ZnCdIn4Se8 (C2), +0.5% uniaxial strain along [001]; r²SCAN; lattice parameter a 8.250 Å; b-axis length 11.65 Å; c lattice constant 8.297 Å; ρ<sub>calc</sub> 5.284 g/cm³; mean distance to the closest neighbouring atom 2.564 Å; shortest bond length from Se to its first coordination sphere 2.489 Å
hexagonal ordered Sn<sub>0.5</sub>Ge<sub>0.5</sub> (P6<sub>3</sub>mc), uniaxially strained by -1.6% along [11-20]; GFN1-xTB (tight binding); lowest zone-center optical phonon frequency (negative if imaginary) 26.16 cm^-1
β-manganese monoboride; DFT-LDA; density of electronic states g(E) within roughly 0.2 eV on either side of the Fermi level 0.778 states/eV per atom; spin polarization around the Fermi energy 29.31 %; highest spin magnetic moment among all atomic sites 1.595 μB
L12 TiNi<sub>3</sub>; SevenNet-0 (machine-learned potential); Hill-averaged shear modulus G<sub>H</sub> 59.23 GPa; Young's modulus E in the Hill approximation 161.9 GPa; C<sub>11</sub> 263.6 GPa; C<sub>12</sub> 171.4 GPa; C<sub>44</sub> 70.04 GPa; Hill-averaged Poisson ratio 0.366
rock-salt scandium mononitride (Fm-3m), ε<sub>biax</sub> = -3% in the (001) plane; PET-OMat-S (machine-learned potential); mean atomic volume 11 A^3/atom; vs observed: unstrained ScN (Fm-3m): volume 10.94 Å³/atom (diffraction)
rutile CrO2 (P42/mnm), -1.6% biaxial strain in the (110) plane; GGA-PBEsol; lattice parameter a 4.380 Å; c lattice constant 2.848 Å; ρ<sub>calc</sub> 5.105 g/cm³; mean distance to the closest neighbouring atom 1.867 Å; shortest bond length from Cr to its first coordination sphere 1.852 Å; first-shell Cr bond distance (max.) 1.893 Å; vs observed: unstrained CrO2 (P42/mnm): a = 4.41 Å; unstrained CrO2 (rutile, P42/mnm): density 4.83 g/cm³
orthorhombic W<sub>2</sub>MoO<sub>9</sub> (Cmmm), ε<sub>biax</sub> = +2% in the (001) plane; GGA-PBEsol; lattice parameter a 7.555 Å; b-axis length 13.05 Å; c lattice constant 3.794 Å; ρ<sub>calc</sub> 5.393 g/cm³; mean distance to the closest neighbouring atom 1.914 Å; shortest bond length from O to its first coordination sphere 1.897 Å
wurtzite zinc(II) oxide; CHGNet 0.3.0 (machine-learned potential); bulk modulus 122 GPa; vs observed: bulk modulus 142.4 GPa (wurtzite)
trigonal Y<sub>3</sub>Sc<sub>2</sub>InN<sub>6</sub> (P3m1), ε<sub>biax</sub> = -1% in the (0001) plane; GGA-PBE; mean atomic volume 13 A^3/atom
tetragonal Sr<sub>2</sub>SnPbO<sub>6</sub> (I4/m); SevenNet-0 (machine-learned potential); mean atomic volume 15 A^3/atom
CrAu4 (I4/m), spins alternating (110) planes; GGA-PBEsol (remark: doubtful: it includes the strain energy of another functional's geometry); total energy with respect to the ferromagnetically initialized calculation -69.46 meV per Cr atom
pyrochlore Y<sub>2</sub>Mn<sub>2</sub>O<sub>7</sub>, uniaxially strained by -2.25% along [001]; r²SCAN; electron effective mass m* 0.91 m0
defect chalcopyrite cadmium indium telluride, uniaxially strained by +0.8% along [001]; GGA-PBEsol; lattice parameter a 6.216 Å; c lattice constant 12.52 Å; ρ<sub>calc</sub> 5.853 g/cm³; mean distance to the closest neighbouring atom 2.809 Å; shortest bond length from Cd to its first coordination sphere 2.821 Å; first-shell Cd bond distance (max.) 2.821 Å; vs observed: unstrained CdIn2Te4 (defect chalcopyrite, I-4): a = 6.205, c = 12.41 Å (298 K), density 5.9 g/cm³
orthorhombic Ga<sub>6</sub>P<sub>5</sub>As (C222); r²SCAN; hole effective mass m<sub>h</sub>* harmonically averaged over directions 0.213 m0
cubic ordered Mg<sub>0.5</sub>Zn<sub>0.5</sub>Sc<sub>2</sub>O<sub>4</sub> (F-43m); GGA-PBEsol; electron effective mass m* 0.55 m0
orthorhombic ordered Ga<sub>0.5</sub>Al<sub>0.5</sub>P (Pmn2<sub>1</sub>), ε<sub>biax</sub> = +1.5% in the (001) plane; GGA-PBEsol; mean atomic volume 21 A^3/atom
orthorhombic ordered Sn<sub>0.2</sub>Si<sub>0.8</sub>C (Imm2); GGA-PBE; mean atomic volume 11 A^3/atom
monoclinic Zn<sub>6</sub>WTeN<sub>8</sub> (Pm), uniaxially strained by +2.4% along [001]; SevenNet-l3i5 (machine-learned potential); strain-induced change in total energy 3.375 meV/atom; uniaxial tensile stress (negative in compression) 3.553 GPa
orthorhombic Pt<sub>2</sub>NiAg<sub>2</sub>Cu<sub>7</sub> (Pmmm), at 16 GPa; GGA-PBEsol; first-shell Ag bond distance (max.) 2.676 Å; volumetric strain -7.115 %
monoclinic VMoNbO<sub>6</sub> (Cm); GGA-PBE; theoretical E<sub>gap</sub> 0.0 eV
B2 PdAl (Pm-3m); EAM (force field); C<sub>11</sub> 51.13 GPa; C<sub>12</sub> 95.93 GPa; C<sub>44</sub> 42.91 GPa
orthorhombic FeCdIn<sub>8</sub> (C222); GGA-PBEsol; mean atomic volume 24 A^3/atom
cuprostibite (dicopper antimonide), uniaxially strained by -1.5% along [110]; r²SCAN; density of electronic states g(E) within roughly 0.2 eV on either side of the Fermi level 0.272 states/eV per atom; strain-induced change in total energy 0.964 meV/atom; uniaxial tensile stress (negative in compression) -1.363 GPa
GaAlN2 (C2/m); r²SCAN; mean distance d<sub>avg</sub> of the 6 nearest atoms from the Ga site 2.079 Å